Calculated properties

compound, symmetry, theory, remark, result, lab value
bcc Fe, Im-3m, optB88-vdW, -, c12 149.2 GPa; c44 104.5 GPa; maximum local spin moment 2.116 μ_B; VRH Poisson's ratio 0.304; aggregate compressional wave velocity VP 6.130 km s⁻¹; polycrystalline transverse sound velocity 3.254 km s⁻¹, "C12 = 136 GPa (single crystal, 300 K), C44 = 118 GPa (single crystal, 300 K), ordered moment = 2.18 μB (for Fe, spin moment, 3d plus 4s, neutron diffraction), Poisson's ratio = 0.29 (α, 298 K), longitudinal speed of sound = 5.97 km/s (polycrystal, 300 K, inelastic X-ray scattering), transverse speed of sound = 3200 m/s"
Co, Fm-3m, vdW-DF, -, c12 150.9 GPa; c44 120.5 GPa; maximum local spin moment 1.666 μ_B, "C12 = 160 GPa (298 K), C44 = 92 GPa (298 K); Co (cubic close-packed (fcc), nanocrystalline, Fm-3m): ordered moment = 1.8 μB (film, 21.6 nm, for Co, 300 K, SQUID magnetometry)"
cubic Ni, Fm-3m, vdW-DF-cx, -, c12 179.2 GPa; c44 141.9 GPa; maximum local spin moment 0.613 μ_B, "C12 = 147.3 GPa (single crystal, 293 K, adiabatic), C44 = 118.5 GPa (single crystal, magnetically saturated), ordered moment = 0.6 μB (fcc, for Ni, 0 K, neutron diffraction)"
cubic Co1 Fe1 Mn2, Fm-3m, GGA-PBEsol, -, c12 197.8 GPa; c44 159.5 GPa; maximum local spin moment 2.275 μ_B; VRH Poisson's ratio 0.304; aggregate compressional wave velocity VP 6.630 km s⁻¹; polycrystalline transverse sound velocity 3.515 km s⁻¹, -
tetragonal Mn2 Ni1 Pt1, P4/mmm, RPBE, not the ground state; doubtful: it relaxed to a cell whose proportions differ from the given one's by over 8%, c12 68.56 GPa; c13 134.8 GPa; c33 181.0 GPa; c44 105.3 GPa; maximum local spin moment 3.829 μ_B; VRH Poisson's ratio 0.310, -
cubic Co1 Ti1, Pm-3m, r²SCAN, not the ground state, c12 104.0 GPa; c44 89.60 GPa; maximum local spin moment 1.371 μ_B; VRH Poisson's ratio 0.269; aggregate compressional wave velocity VP 6.460 km s⁻¹; polycrystalline transverse sound velocity 3.631 km s⁻¹, "C12 = 129 GPa (rectangular parallelepiped resonance), C44 = 68 GPa (rectangular parallelepiped resonance)"
L10 CoNi, P4/mmm, GGA-PBEsol, -, c12 95.45 GPa; c13 174.3 GPa; c33 345.7 GPa; c44 164.3 GPa; maximum local spin moment 1.650 μ_B; VRH Poisson's ratio 0.282, "CoNi (Fm-3m): ordered moment = 1.8 μB (for Co, neutron diffraction)"
cubic Co1 Sn1, Pm-3m, GGA-PBEsol, -, c12 130.8 GPa; c44 24.88 GPa; maximum local spin moment 0.624 μ_B; VRH Poisson's ratio 0.439; aggregate compressional wave velocity VP 4.042 km s⁻¹; polycrystalline transverse sound velocity 1.335 km s⁻¹, -